Calculated properties

ordered Ge0.375Si0.625 in P3m1, -1.5% biaxial strain in the (0001) plane by PBEsol → average volume per atom 20.6 A^3/atom
ordered InSe0.5S0.5, two-dimensional structure, +2.4% biaxial strain in its plane by MS2 → computed band gap Eg 1.72 eV
SrO in Fm-3m, on the lattice of BaO by PBEsol → directional harmonic mean hole mass ⟨1/mh*⟩⁻¹ 0.840 m_e
CdZn2Te3 in P3m1 by Stillinger-Weber (force field) → G_VRH 20.58 GPa, Young's modulus (Voigt–Reuss–Hill average) 54.26 GPa, elastic constant C11 84.87 GPa, elastic constant C12 37.83 GPa, elastic constant C13 32.15 GPa, elastic constant C33 75.58 GPa
LaTiRu2O6 in R3 by MACE-MPA-0 (machine-learned potential) → formation energy per atom -2.09 eV/atom
SbNbSe4 in P-6m2 by PBE+D3(BJ) → average volume per atom 22.8 A^3/atom
h-BN, -1.2% biaxial strain in the (0001) plane by optB88-vdW → computed smallest valence-to-conduction band gap at the same k-point 3.724 eV [measured: BN (hexagonal (h-BN), P63/mmc): smallest direct gap = 6.4 eV (film, 300 K, photocurrent spectroscopy)]
FeZnSSe in Cm, +2.4% biaxial strain in the (001) plane, other dimensions held by vdW-DF-cx (remark: doubtful) → DOS within ~0.4 eV of EF 0.724 states/eV per atom
AgInSe2 in R-3m by r²SCAN → DOS within ~0.2 eV of EF 0.207 states/eV per atom, Fermi-surface average of vF 4.148 10⁵ m/s
Si-III by GFN1-xTB (tight binding) → G_VRH 44.65 GPa, Young's modulus (Voigt–Reuss–Hill average) 111.3 GPa, ΔE vs. the cubic diamond phase 163.9 meV/atom, νH 0.246, empirical Vickers hardness estimate 6.743 GPa, aggregate compressional wave velocity VP 7.575 km s⁻¹ [measured: Si (Fd-3m): shear modulus = 67 GPa (polycrystal, 298 K), Poisson's ratio = 0.22 (polycrystal, polysilicon), Knoop hardness = 1100 kgf/mm² (298 K); Si (diamond structure, Fd-3m): longitudinal speed of sound = 8433 m/s; Si (phase not stated): Young's modulus = 160 GPa (polycrystal, microscale structure)]
SrInGa in Pnma by MACE-MPA-0 (machine-learned potential) → bulk modulus B 35 GPa
ordered Mg0.5Hg0.5Te0.25Se0.75 in R3m by PET-OMat-S (machine-learned potential) → average volume per atom 30.6 A^3/atom
YGa3InN5 in Imm2 by WC (remark: doubtful: it includes the strain energy of another functional's geometry) → formation energy per atom -0.35 eV/atom
GeBiSbTe4 in I-4m2, at 2 GPa by r²SCAN → average volume per atom 31.3 A^3/atom
W2NbSi6 in C2/m by PET-OMat-S (machine-learned potential) → G_VRH 150.2 GPa, Young's modulus (Voigt–Reuss–Hill average) 359.7 GPa
TiWAl6 in P4/mmm by PW91 → DOS within ~0.2 eV of EF 0.350 states/eV per atom
SrAl2SnO6 in R3 by BLYP (remark: doubtful) → directional harmonic mean hole mass ⟨1/mh*⟩⁻¹ 2.295 m_e
AlB7N8 in Imm2 by r²SCAN+rVV10 (remark: doubtful: it includes the strain energy of another functional's geometry) → formation energy per atom -1.17 eV/atom
Sr2InSbO6 in P4/mmm by PBEsol → elastic constant C44 36.85 GPa, νH 0.303, aggregate compressional wave velocity VP 6.107 km s⁻¹, polycrystalline shear wave velocity 3.249 km s⁻¹, θD from elastic constants 451.6 K
PbZrO2Se in P4/mmm by MACE-MPA-0 (machine-learned potential) → G_VRH 45.28 GPa, Young's modulus (Voigt–Reuss–Hill average) 118.2 GPa, elastic constant C11 244.1 GPa, elastic constant C12 93.83 GPa, elastic constant C13 35.19 GPa, elastic constant C33 143.8 GPa
Ti4PtNi3Si4 in Pm by r²SCAN+rVV10 (remark: doubtful: it includes the strain energy of another functional's geometry) → formation energy per atom -0.93 eV/atom
WPtS4 in P2/m by optB86b-vdW → DOS within ~0.2 eV of EF 0.458 states/eV per atom
ordered PbZr0.5Ti0.5O3 in Pmm2 by SevenNet-l3i5 (machine-learned potential) → wavenumber of the lowest-lying optical phonon at the Brillouin zone centre (negative if imaginary) -146.4 cm-1
wurtzite SiGe in P63mc, +2.4% uniaxial strain along [11-20] by PBE0 (remark: doubtful: the step to a band edge, which was taken from another method's bands, may not hold here) → computed smallest valence-to-conduction band gap at the same k-point 1.468 eV